AgInSeS (space group I2_12_12_1, no. 24), (101) face; r2SCAN+rVV10; surface energy 0.51 J/m²
LiGaNb2Se4Cl3 (space group R3, no. 146), (0001) face; r2SCAN+rVV10; surface energy 0.08 J/m²
Cs7In7Al2S16 (space group P1); r2SCAN+rVV10; energy of formation -1.22 eV per atom
Bi2Mg8O11 (space group P-1, no. 2); HSE06 hybrid DFT; net moment 0.00 μB per atom
SrCa(O2)2 (space group P4/mmm, no. 123), (001) face; r2SCAN meta-GGA; surface energy 0.27 J/m²
Hg4SeS3 (space group P-43m, no. 215); the study of doping limits (r2SCAN, against HSE06's band edges); p-type doping limit above the valence-band top 0.09 eV; n-type doping limit below the conduction-band bottom -1.14 eV
SrNi2B2C (space group I4/mmm), (110) surface, no spin; r2SCAN meta-GGA; surface energy 1.27 J/m²
AgAlTe2 (space group I-42d); r2SCAN+rVV10; volume 30.2 Å³ per atom [measured: volume 29.31 Å³/atom (diffraction)]
Ca5Ta4O15 (space group P-3m1, no. 164); r2SCAN meta-GGA; energy of formation -3.24 eV per atom
NbGeSb (space group P4/nmm, no. 129), (001) face; r2SCAN meta-GGA; work function 4.96 eV
lead monoxide (PbO) (space group Cmcm, no. 63); HSE06 hybrid DFT; theoretical band gap 2.77 eV [measured: PbO (phase not stated): band gap 1.9 eV (298 K)]
Ta8C7 (space group Fm-3m, no. 225); r2SCAN meta-GGA; net moment 0.00 μB per atom